* Li3TaSe2Te2 (Cc): r2SCAN (remark: doubtful) electron band mass 1.38 m_e
* orthorhombic ordered W₀.₂₅Mo₀.₇₅S₂ (Pmm2), (010) plane strained biaxially by +2%, remaining dimensions unchanged: HSE06@PBE theoretical minimum direct energy gap 1.955 eV
* WZ aluminum arsenide, (101̄0) plane strained biaxially by -3%, remaining dimensions unchanged: GW (G0W0@PBE) theoretical band-gap energy 2.1 eV; vs measured: unstrained AlAs (cubic, F-43m): band gap 2.16 eV (indirect)
* trigonal ordered Si₀.₅Sn₀.₅ (P3m1): PBEsol theoretical minimum direct energy gap 0.224 eV
* MnNi (P-6m2): r2SCAN (remark: not the ground state; doubtful) density of states N(E) averaged over approximately EF ± 0.2 eV 1.409 states/eV per atom, average vF 2.825 10⁵ m/s
* Mg2HfGeO6 (R3): SevenNet-0 (machine-learned potential) enthalpy of formation -2.7 eV per atom
* diamond (carbon): Tersoff (force field) bulk modulus B0 446 GPa; vs measured: bulk modulus 435 GPa (diamond)
* tetragonal IrLaKO₄ (I4mm), (110) biaxial strain, ε = +1.5%: PBEsol unit-cell edge length a 3.907 Å, c lattice constant 12.70 Å, mass density 7.440 g cm⁻³, average nearest-neighbour interatomic distance 2.124 Å, minimum first-shell distance around Ir 1.976 Å, longest Ir–X distance (X = first-shell neighbor) 2.076 Å
* tetragonal Ni₃Ir₃FeMn (P4̄m2): PET-OMat-S (machine-learned potential) enthalpy of formation -0.1 eV per atom
* rhombohedral ordered Mg₀.₅Cd₀.₅Se (R3m): HSE06@PBE theoretical band-gap energy 2.1 eV
* orthorhombic VLiCs₂S₄ (Fddd), +2.4% strain applied along the [010] axis: LDA V/N 28 A^3/atom; vs measured: unstrained VLiCs2S4 (Fddd): volume 29.98 Å³/atom (diffraction)
* trigonal CuAl₂ (P3̄m1), +1.5% strain applied along the [11̄00] axis: EAM (force field) (remark: doubtful: it relaxed to a cell whose proportions differ from the given one's by over 8%) strain energy per atom 1.060 meV/atom, uniaxial stress σ (positive in tension) 1.602 GPa
* trigonal TiSiC₂ (P3m1), -0.8% strain applied along the [11̄00] axis: PBE theoretical minimum direct energy gap 0.958 eV
* VMn (Pm-3m): LDA density of states N(E) averaged over approximately EF ± 0.2 eV 0.359 states/eV per atom, average vF 5.350 10⁵ m/s
* ScSbSeTe2 (P21/m): PBE+D3(BJ) electron band mass 0.74 m_e
* cubic ZrOTe (F4̄3m): r2SCAN enthalpy of formation -1.0 eV per atom
* NaPb3 (P4/mmm), -0.75% biaxial strain in the (110) plane: SevenNet-0 (machine-learned potential) (remark: doubtful) strain energy per atom 0.421 meV/atom, ⟨σ∥⟩ (tension positive) -0.296 GPa
* Hg2Zn2SeSTe2 (P3m1): PBEsol V/N 28 A^3/atom
* delafossite AgTaN2 (R-3m), +2% biaxial strain in the (0001) plane, other dimensions held: PBE theoretical band-gap energy 0.9 eV
* Zr3TeSe3S2 (R3): PET-OMAD-S (machine-learned potential) V/N 25 A^3/atom
* trigonal FeVC (P3m1), +1.6% strain applied along the [0001] axis: r2SCAN density of states N(E) averaged over approximately EF ± 0.2 eV 0.714 states/eV per atom, average vF 2.646 10⁵ m/s, spin polarisation near the Fermi level 26.43 %, highest spin magnetic moment among all atomic sites 1.893 Bohr magnetons
* rhombohedral Co₄RuSi₁₀ (R3̄m), +3% strain applied along the [0001] axis: PBE density of states N(E) averaged over approximately EF ± 0.4 eV 0.364 states/eV per atom, strain energy per atom 6.432 meV/atom, uniaxial stress σ (positive in tension) 5.567 GPa
* GePH6F, sheet: HSE06@PBE (remark: doubtful) valence band maximum below the vacuum level 8.4 eV
* orthorhombic WGeO₄ (Pnna): r2SCAN V/N 13 A^3/atom